Calculated properties

MgLiNaS2 (I-4m2) | TPSSh | computed direct band gap 3.705 eV
AlMgPt6 (Fm-3m) | GGA-PBEsol | average volume per atom 14.7 A^3/atom
VNa3S3Se (R3m) | HSE | computed bandgap 2.94 eV
NiPtNb2 (I4/mmm) | PET-OMat-S (machine-learned potential) (remark: without LO-TO splitting) | ω_max(Γ) 255 1/cm
ScAgZrS4 (Imma) | HSEsol | computed bandgap 1.32 eV
GaTaO4 (gallium tantalate) (F-43m) | MACE-MPA-0+D3(BJ) (machine-learned potential) | average volume per atom 25.5 A^3/atom
La2Tl2SSe3 (P3m1), on the lattice of Y2Tl2SSe3 | GGA-PBEsol (remark: without LO-TO splitting) | ω_max(Γ) 258 1/cm
Al4CuAg2Ir (P3m1) | r²SCAN | average volume per atom 15.7 A^3/atom
SrBiAgSe3 (Cmcm) | r2SCAN+D3(BJ) | formation energy -0.99 eV/atom
YIn2AlN4 (Cmmm) | r²SCAN | average volume per atom 12.0 A^3/atom
cubic BAs (F-43m) | r²SCAN | cell parameter a 4.784 angstrom | mass per unit volume 5.201 g cm⁻³ | nearest-neighbor distance averaged over all atoms 2.071 angstrom | shortest center-to-vertex distance in the B coordination polyhedron 2.071 angstrom | maximum first-shell B–neighbour separation r_max 2.071 angstrom [lab value: a = 4.777 Å, density = 5.22 g/cm³ (zincblende, 300 K)]
InLiRb2Br2Cl4 (P-1) | r²SCAN | effective mass of electrons 0.69 m0
ordered Sn0.8Ge0.2Te (I4), [100], [001] shear strain component = +2.25% | r²SCAN (remark: doubtful: the cells may differ in a second way, such as a distortion that only some of them made, so their differences needn't come from the stated change; without LO-TO splitting) | ω_max(Γ) 138 1/cm
Sr2CdAu (Amm2) | GGA-PBEsol | average volume per atom 31.0 A^3/atom
LaIrGa5 (P4/mmm), on the lattice of LaCoGa5 | HSE03 | density of states N(E) averaged over approximately EF ± 0.2 eV 0.267 states/eV per atom
K2PtSeS (C2/c) | GGA-PBEsol | total (electronic + ionic) dielectric constant 10.2
ordered GaP0.8Sb0.2 (R3m), under 1.5 GPa pressure | SG4 | average volume per atom 21.1 A^3/atom
FeCoSn4 (I422) | GGA-PBEsol | formation energy -0.08 eV/atom
CaNi2Si2N (I4/mmm) | GGA-PBEsol | K0 143 GPa
GeSi3O8 (Cmmm) | vdW-DF2 | average volume per atom 8.8 A^3/atom
Co3Fe2Ge (P-3m1) | r²SCAN | magnetic moment 1.83 Bohr magnetons per atom
CdZn3Te2Se2 (Amm2) | vdW-DF3-opt1 | hole conductivity effective mass (directional harmonic mean) 0.164 m0
tungstenite (tungsten disulfide) (P6_3/mmc), under 4.5 GPa pressure | r2SCAN+D3(BJ) | average volume per atom 16.8 A^3/atom [lab value: WS2 (P63/mmc) at ambient pressure: volume = 17.68 Å³/atom (diffraction)]
Al8Zr3Lu (P3m1) | PET-OMat-S (machine-learned potential) (remark: without LO-TO splitting) | ω_max(Γ) 457 1/cm